- Fe5Ni [P4/mmm], +3% uniaxial strain along [001], other dimensions held: LDA+SOC (remark: not the ground state) net magnetization 2.10 μ_B/atom
- cubic Laves phase GdNi2: DFT-PBEsol ρ 10.30 g/cm3, mean nearest-neighbour distance 2.646 Å, a-axis length 7.076 Å, ⟨d⟩ from the Ni site to its 6 NNs 2.502 Å [expt.: a = 7.206 Å (MgCu2 type, X-ray diffraction)]
- HfSi2 [P6222]: DFT (r2SCAN) volume 16.0 A^3/atom [expt.: HfSi2 (Cmcm): volume 16.23 Å³/atom (diffraction)]
- AgBiCl6Rb2 [Fm-3m]: DFT-PBEsol hole effective mass mh* harmonically averaged over directions 0.381 m_0, Voigt–Reuss–Hill shear modulus 9.07 GPa, isotropic Young's modulus in the Voigt–Reuss–Hill (VRH) scheme 24.75 GPa, single-crystal elastic constant C11 50.66 GPa, single-crystal elastic constant C12 20.10 GPa
- Zr3InB4 [Pmmm]: DFT-PBEsol electronic DOS in a window of about ±0.2 eV centered on the Fermi energy 0.318 states/eV per atom, Voigt–Reuss–Hill shear modulus 111.5 GPa, isotropic Young's modulus in the Voigt–Reuss–Hill (VRH) scheme 272.1 GPa, Hill-averaged Poisson ratio 0.221, aggregate compressional wave velocity VP 6.674 km/s, vt (polycrystal) 3.996 km/s
- CaMo2O4 [I41/amd], +1.2% uniaxial strain along [100]: hybrid DFT (HSE06) net magnetization 0.00 μ_B/atom
- GaRuSr2 [R3m], ε_biax = +1.5% in the (0001) plane: PET-MAD-S 1.6 (machine-learned potential) lowest ω_opt(Γ) (< 0 if imaginary) 78.12 cm^-1
- AlAuHf [F-43m]: evGW0@r2SCAN theoretical Eg 0.97 eV
- Ni2Sc3Zn [P4/mmm], ε_biax = -1.2% in the (100) plane: r2SCAN-L electronic DOS in a window of about ±0.2 eV centered on the Fermi energy 0.639 states/eV per atom, E_strain 2.943 meV/atom, mean in-plane normal stress in the tension-positive convention -1.933 GPa
- Ag2HgS3SeSn [Cm]: BEEF-vdW lowest ω_opt(Γ) (< 0 if imaginary) 19.74 cm^-1
- γ-InSe [R3m], +3.38% shear strain between [1-100] and [11-20]: rVV10 E_strain 2.193 meV/atom, shear stress 0.678 GPa
- A15 IrV3, ε_biax = +2.4% in the (111) plane: mTASK electronic DOS in a window of about ±0.2 eV centered on the Fermi energy 0.443 states/eV per atom
- CsAuO [Cmcm]: DFT (r2SCAN) ρ 6.223 g/cm3, mean nearest-neighbour distance 2.339 Å, a-axis length 5.810 Å, unit-cell parameter b 10.69 Å, unit cell dimension c 5.943 Å, ⟨d⟩ from the O site to its 2 NNs 2.019 Å [expt.: CsAuO (tetragonal, KAgO type, I-4): density 7.26 g/cm³ (directly measured density)]
- HfO2Sc2 [Immm]: hybrid DFT (HSE06) volume 13.5 A^3/atom
- ordered Cd0.2Hg0.8Te [Imm2]: hybrid DFT (HSE06) theoretical direct band gap 0.167 eV [expt.: Cd0.2Hg0.8Te (alloy, F-43m): band gap 0.15 eV (295 K, standard empirical value)]
- Ca6S4SeTe [C2]: DFT (r2SCAN) hole effective mass mh* harmonically averaged over directions 0.513 m_0, highest Gamma-point phonon wavenumber of the calculated cell 270.6 cm^-1, ΔH_mix relative to Ca6SeTe5 (C2/m) and Ca6SeS5 (C2/m) 33.18 meV/atom
- Hg4MgSe4Te2Zn [C222]: PET-MAD-S 1.6 (machine-learned potential) K0 46 GPa
- CdZn7S6Se2 [P3m1]: DFT-PBEsol hole effective mass mh* harmonically averaged over directions 0.377 m_0, Voigt–Reuss–Hill shear modulus 29.68 GPa, isotropic Young's modulus in the Voigt–Reuss–Hill (VRH) scheme 78.24 GPa, single-crystal elastic constant C11 112.6 GPa, single-crystal elastic constant C12 54.59 GPa
- Co4LuY3 [Cm]: SevenNet-l3i5 (machine-learned potential) Voigt–Reuss–Hill shear modulus 13.67 GPa, isotropic Young's modulus in the Voigt–Reuss–Hill (VRH) scheme 38.31 GPa, highest Gamma-point phonon wavenumber of the calculated cell 199.1 cm^-1, ΔH_mix relative to YCo (Cmcm) and LuCo (Cmcm) 3.272 meV/atom, Hill-averaged Poisson ratio 0.401, aggregate compressional wave velocity VP 3.406 km/s
- BrCa2ClH2O2 [P3m1]: DFT-PBEsol (remark: without LO-TO splitting) highest phonon wavenumber at q = 0 (without LO–TO splitting) 3596 cm^-1
- LaY2Au2Zn [I4mm]: DFT-PBEsol E_form -0.65 eV per atom
- BiHf2 [I4/mmm]: DFT (r2SCAN) ρ 13.28 g/cm3, mean nearest-neighbour distance 3.009 Å, a-axis length 4.318 Å, unit cell dimension c 15.19 Å, mean first-shell distance at the Hf site 3.119 Å
- Mg2Sn2P3As [C2], +2.25% biaxial strain in the (001) plane, other dimensions held: DFT (r2SCAN) (remark: without LO-TO splitting) highest phonon wavenumber at q = 0 (without LO–TO splitting) 334 cm^-1
- MnNb4 [I4/m]: DFT (r2SCAN) volume 16.5 A^3/atom
- Ca4Po3Te [Pm-3m], (001)-plane biaxial strain: +3.6%, cell clamped out of plane: DFT (r2SCAN) lowest ω_opt(Γ) (< 0 if imaginary) 42.40 cm^-1, relative permittivity εr (electronic contribution, averaged over directions) 6.376, static refractive index n(0) averaged over directions 2.525
- Y2NO [C2/m]: SevenNet-0 (machine-learned potential) volume 14.5 A^3/atom
- CdZn4Se4Te [Imm2]: hybrid DFT (HSE06) theoretical direct band gap 1.619 eV
- C2TaY [R-3m]: DFT-PBEsol (remark: without LO-TO splitting) highest phonon wavenumber at q = 0 (without LO–TO splitting) 677 cm^-1
- PdRh2Zn3 [P4/mmm], ε_biax = +1% in the (100) plane: DFT (r2SCAN) lowest ω_opt(Γ) (< 0 if imaginary) 101.7 cm^-1
- S3SbSc3 [Cm]: DFT (r2SCAN) (remark: doubtful) hole effective mass mh* harmonically averaged over directions 1.150 m_0
- GeLa4O18SiTi4 [Cm]: r2SCAN+D3(BJ)-ATM (remark: doubtful: the cell and its end members may not have kept one structure) ΔH_mix relative to La2Ti2SiO9 (C2/m) and La2Ti2GeO9 (C2/m) -0.728 meV/atom
- Mg2SnSiAs4 [I-4]: DFT (LDA) hole effective mass mh* harmonically averaged over directions 0.233 m_0